Simulation summary

According to our DFT code (PBEsol), AlN: AlN with 1 C, 2 Sc and 1 H added, and 2 Al and 1 N removed, in charge state +1, structure 41a9af has an E − E_start of 0.74 eV. According to DFT (PBE), Ru4YLa (space group P-3m1) has a mean atomic volume of 18.5 Å3/atom. According to r2SCAN meta-GGA, Ti6CrS8 (space group Pm) has a formation energy per atom of -1.50 eV per atom. According to r²SCAN+rVV10, 3R-Lu2CCl2 has a mean atomic volume of 20.0 Å3/atom. According to the study of a defect (r²SCAN+rVV10, against HSE06's band edges), As on Se's site in YAgSe2 (space group Pnma) has a formation energy of the defect with the Fermi level at mid-gap, under growth conditions that favour it of 0.93 eV, an acceptor-related emission peak energy of 1.72 eV and a classical capture barrier of 2.40 eV. According to VASP (PBEsol with hybrid band edges), GaN with 32% AlN, doped with 10^15.5 cm⁻³ Zn, grown at 800 °C with anion share 0.9 and 10^0 bar of hydrogen, annealed at 800 °C (remark: hydrogen from H2 or its compound with the anion, whichever gives it the lower chemical potential) has an acceptor energy level of 1.02 eV. According to r2SCAN meta-GGA, InCd2BiO6 (space group R3) has a mean atomic volume of 13.6 Å3/atom. At the HSE06 with PBEsol spin-orbit shift level, WSe2, doped with 10^20.3 cm⁻³ Nb, grown at 950 °C with anion share 0.7 shows an acceptor energy level of 0.139 eV. At the DD-r²SCANH with spin-orbit coupling level, claudetite II (arsenic trioxide) shows a computed band-gap energy of 6.34 eV. Experiment gives As2O3 (P21/c) a band gap of 4.0 eV (monoclinic). At the BEEF-vdW level, interstitial H in NbCoGa5 (space group P4/mmm) shows a H binding energy (one added atom) of -0.54 eV, a volume change on inserting one H atom of 12.7 Å3 and a change in total magnetization of the cell upon insertion of one H atom of 0.00 Bohr magnetons. According to HSE06, with the vacuum from r²SCAN+rVV10, the SnCdCu2Te4(001) surface (space group I-42m) has an ionization energy I from DFT-HSE06 of 5.00 eV and an EA (HSE06, most stable surface) of 4.13 eV. According to r2SCAN meta-GGA, LiEr2Ni2 (space group P4/mbm) has a mass density of 8.07 g/cc and a DOS at the Fermi level of 0.555 per eV per atom. At the r2SCAN meta-GGA level, PbZrF6 (space group C2/m) shows a magnetic moment per atom of 0.00 μB/atom. At the r2SCAN meta-GGA level, PbHg4Pd3Cs2 (space group R-3m) (no spin) shows a mean atomic volume of 29.5 Å3/atom. At the r²SCAN, of the electrons alone level, CuBa2O2I (space group Pmmn) shows a refraction index of 1.920 and a linear birefringence of 0.083. At the r2SCAN meta-GGA level, the (110) surface of PdO2 (space group Pnnm) (another cut) (remark: may be polar) shows a surface formation energy of 1.28 J/m². At the r2SCAN meta-GGA level, scheelite-type zirconium silicate shows a mean atomic volume of 9.9 Å3/atom. When it is measured, the volume is 9.81 Å³/atom (diffraction). At the r2SCAN meta-GGA level, YbGaSiH (space group P3m1) shows a mean atomic volume of 15.9 Å3/atom. At the r²SCAN+U+V (U and V by linear response) level, CrOCl (chromium(III) oxychloride) (space group Pmmn) (element: Cr) shows an E_g (r2SCAN+U+V) of 3.33 eV. Experiment gives it a band gap of 3.2 eV. At the r2SCAN meta-GGA level, the (001) surface of YTa6Ru3 (space group P4/mmm) (another cut) shows a surface formation energy of 1.97 J/m². According to r²SCAN+rVV10, ZrTe3 (space group P21/m) has a formation energy per atom of -0.83 eV per atom. According to r2SCAN meta-GGA, Rh2CdSe4 (space group Fd-3m) has a mean atomic volume of 21.9 Å3/atom. At the HSE06 hybrid DFT level, Hg3Te2IBr (space group C2/m) shows a computed band-gap energy of 2.06 eV. At the HSE06 hybrid DFT level, double perovskite cesium sodium yttrium chloride shows a computed E_g (direct) of 6.52 eV. According to HSE06 hybrid DFT, HgV2O6 (mercury(II) metavanadate) (space group C2/m) has a computed E_g (direct) of 3.30 eV. At the r2SCAN meta-GGA level, SrAl2Si2 (space group P-3m1) shows a mean atomic volume of 22.6 Å3/atom. According to r2SCAN meta-GGA, ScTmBC2 (space group I4mm) has a formation energy per atom of -0.66 eV per atom. According to r2SCAN meta-GGA, Ag2KSbS4 (space group I-42m) has a mean atomic volume of 25.4 Å3/atom. In experiments on it, the volume is 25.01 Å³/atom (diffraction). At the r2SCAN meta-GGA level, ZrIr2 (space group Pnma) shows a mean atomic volume of 16.3 Å3/atom. In the lab, ZrIr2 (Fd-3m) shows a volume of 16.61 Å³/atom (diffraction). According to learned potential, on a structure that it relaxed and DFT didn't, the Sn2ZnIrLa(101) surface (space group P4/nmm) has an E_ads(C) (MLIP relaxation and energy) of 2.25 eV, an E_ads(CH3) from MLIP relaxation of 0.68 eV and a ΔE_ads(C) − ΔE_ads(CH3) (MLIP energies, MLIP-relaxed geometry) of 1.58 eV. According to VASP (PBEsol), WS2 with 5% MoS2, doped with 10^20.6 cm⁻³ Ta, grown at 1100 °C with anion share 0.7 and 10^−4 bar of hydrogen, annealed at 675 °C (remark: hydrogen from H2 or its compound with the anion, whichever gives it the lower chemical potential) has a decimal logarithm of the hole number density per cubic centimetre of 20.60, an acceptor energy level of 0.109 eV and a supersaturation (μ − μ_sat) of -0.305 eV. According to r2SCAN meta-GGA, delafossite AgScO2 (space group R-3m) has a mass density of 5.57 g/cc, a decomposition energy (negative if stable) of -32 meV atom⁻¹ and a crystal binding energy relative to isolated atoms of 5.64 eV per atom.